First-principles data

- Mg3Y3RhCuZn (No. 190): MACE-MPA-0 (machine-learned potential) volume 21.8 Å³/atom
- hexagonal TaB2: PET-MAD-S 1.6 (machine-learned potential) volume 9.1 Å³/atom [expt.: volume 8.93 Å³/atom (diffraction)]
- HfSnO4 (P-4m2), at 12 GPa: PET-MAD-S 1.6 (machine-learned potential) volume 10.7 Å³/atom
- TaCo2Al5 (I4/mmm): LDA volume 13.2 Å³/atom
- TiMnPd6 (P4/mmm): PBEsol volume 14.4 Å³/atom
- HgTe (No. 136): Stillinger-Weber (force field) volume 36.3 Å³/atom [expt.: HgTe (F-43m): volume 33.70 Å³/atom (diffraction)]
- KLaZr2O6 (P4/mmm): r2SCAN volume 14.1 Å³/atom
- SrMg2Pd (No. 63): r2SCAN volume 25.4 Å³/atom